formula & symmetry & system & observed & functional & computed band gap E$_g$ [eV] \\
\hline
ferroelectric LiNbO$_3$(11$\bar{2}$0) surface & No. 161 & 10.4 Å thick film & bulk LiNbO3 (trigonal, R3c): band gap = 4.0 eV & HSE06@PBE & 5.04 \\
zinc-blende AlP & F-43m & (110) surface, 5.8 Å film & bulk AlP (F-43m): band gap = 2.45 eV (300 K, indirect absorption edge) & HSE & 1.09 \\
hawleyite (CdS) & - & - & band gap = 2.42 eV (sphalerite, 298 K) & SCAN & 1.45 \\
B2AsSb & P-4m2 & - & - & HSE03 & 1.28 \\
Hg$_2$Zn$_3$S$_5$ & - & (11$\bar{2}$0)-oriented film, thickness t ≈ 8 Å (ordered-cell indices), Se substitution at the outermost S sites & - & PBE0@PBE & 3.08 \\
TaP(11$\bar{2}$0) surface & No. 187 & 9.9 Å thick film & bulk TaP (I41md): band gap = 0 eV (metallic, no gap) & GGA-PBEsol & 0.00 \\
cubic perovskite BaSnO$_3$ & - & - & band gap = 2.99 eV (cubic perovskite, single crystal, 298 K, indirect, melt-grown, undoped, optical absorption) & HSE06@PBE & 2.51 \\
BaSrRuO4 & I4mm & (100) surface, 3.9 Å film & - & PW91 & 0.00 \\
Ag$_2$AlGaAs$_2$I$_2$(100) surface & No. 5 & 9.2 Å thick film & - & HSE06@PBE & 1.17 \\
Al3B2P2As3 & R3m & (11-20) surface, 3.7 Å film & - & GGA-PBE & 1.59 \\
CdSbS2Cl & Pnma & (001) surface, 12.8 Å film & - & HSE & 1.64 \\
SnZn$_3$Hf$_4$O$_{12}$ & No. 204 & - & - & TASK & 4.84 \\